## Ba2ReGeO6 (space group P-3m1, trigonal)
DFT (PBEsol) results
mass density: 7.080 g/cm3
cell length a: 5.719 Å
length of lattice vector c: 5.213 Å
average distance from Re to its 6 nearest neighbors: 2.030 Å
average distance from Ge to its 6 nearest neighbors: 1.931 Å

## ordered W0.5Mo0.5Al5 (space group P312, trigonal), neutral tungsten antisite on the aluminum site (WAl) (site 4 of 5), 36-site supercell, all Δμ = 0 relative to the elemental phases
PET-OMAD-S (machine-learned potential) results
formation enthalpy: 0.85 eV

## anatase hafnia, (110) surface, t_film = 4.2 Å
BLYP results
electron affinity (EA): 2.05 eV
lab value: HfO2 (phase not stated): electron affinity = 2.5 eV

## ordered Zr0.25Ti0.75O2 (space group C222, orthorhombic), neutral interstitial hydrogen (H_i), supercell size: 36 atoms
DFT (PBE) results
displacement d_max of the most displaced host atom: 0.281 Å

## 1T-hafnium disulfide, sheet, layer count 4
PBE+D3(BJ) results
ionization energy: 6.30 eV

## TaMoN2 (space group P-3m1, trigonal), neutral molybdenum vacancy (VMo), supercell size: 36 atoms
DFT (PBE) results
DOS within ~0.4 eV of E_F: 0.349 states/eV per atom

## CoNiCu (space group Imm2, orthorhombic), (100) surface, t_film = 4.9 Å
DFT (PBEsol) results
DOS within ~0.2 eV of E_F: 1.334 states/eV per atom
spin polarization around the Fermi energy: -73.59 %
largest atomic spin magnetic moment: 1.861 Bohr magnetons

## Sr2TiTaO6 (space group P4/mmm, tetragonal), neutral interstitial hydrogen (H_i), supercell size: 30 atoms
r2SCAN meta-GGA results
DOS within ~0.4 eV of E_F: 0.211 states/eV per atom

## NiCuAl (space group P3m1, trigonal), (11-20) surface, t_film = 4.0 Å
DFT (PBE) results
DOS within ~0.2 eV of E_F: 0.992 states/eV per atom

## Pb4SnSe5 (space group I4/mmm, tetragonal), (100) surface, t_film = 8.6 Å
vdW-DF-cx results
electron affinity (EA): 3.68 eV

## Cd4SeTe3 (space group Cm), (010) surface, 9.2 Å film
r2SCAN+D3(BJ) results
ionization energy: 5.77 eV

## WSSe (space group R3m, rhombohedral), sheet, thickness 1 layer
PBE+D3(BJ) results
calculated direct band gap: 1.814 eV
lab value: WSSe (alloy, P63/mmc): optical gap = 1.77 eV (1 layer, micro-photoluminescence peak)

## Ti, (11-20) film, about 7 Å thick, with Ni for the outermost Ti
optB86b-vdW results
calculated band gap E_g: 0.00 eV

## clinopyroxene MgGeO3 (space group C2/c), (001) surface, 5.1 Å film
DFT (PBE) results
remark: doubtful: it includes the strain energy of another functional's geometry
E_surf: 1.16 J m⁻²

## Zn3STe2 (space group P3m1, trigonal), bismuth at the tellurium position (BiTe) (site 2 of 2), 12.5% Bi doping
DFT (PBEsol) results
remark: doubtful: the moment doesn't fit the electron count, so bands are partly filled on this k-mesh
total spin magnetic moment of the cell: 0.556 Bohr magnetons
largest atomic spin magnetic moment: 0.103 Bohr magnetons

## MgZnSnO4 (space group Imma, orthorhombic)
PW91 results
formation energy per atom: -1.91 eV/atom

## InSbSTe2 (space group R3m, rhombohedral), sheet, layer count 2
r2SCAN+D3(BJ) results
cleavage energy: 0.37 J m⁻²

## Pb3SSe2 (space group Immm, orthorhombic), (001) surface, t_film = 13.0 Å
DFT (PBE) results
ionization energy: 4.71 eV

## Cd3SSeTe (space group Imm2, orthorhombic), (100) surface, t_film = 6.6 Å
PBEsol+D3(BJ) results
remark: doubtful: it includes the strain energy of another functional's geometry
E_surf: 0.61 J m⁻²

## SnGeO4 (space group Cmmm), (010) surface, 13.1 Å film
DFT (PBEsol) results
E_surf: 1.11 J m⁻²

## Sc2InN3 (space group I4/mmm, tetragonal), neutral scandium vacancy (VSc), supercell size: 30 atoms
DFT (PBEsol) results
remark: doubtful: the moment doesn't fit the electron count, so bands are partly filled on this k-mesh
total spin magnetic moment of the cell: 1.91 Bohr magnetons
largest atomic spin magnetic moment: 0.169 Bohr magnetons

## HfTi3N4 (space group Cmmm)
DFT-LDA results
DOS within ~0.4 eV of E_F: 0.399 states/eV per atom

## PtCuAl4 (space group I422, tetragonal), (100) surface, t_film = 12.1 Å
DFT-LDA results
DOS within ~0.2 eV of E_F: 0.401 states/eV per atom

## B2 ScRu (space group Pm-3m), (110) surface, 18.2 Å film
optB86b-vdW results
calculated band gap E_g: 0.00 eV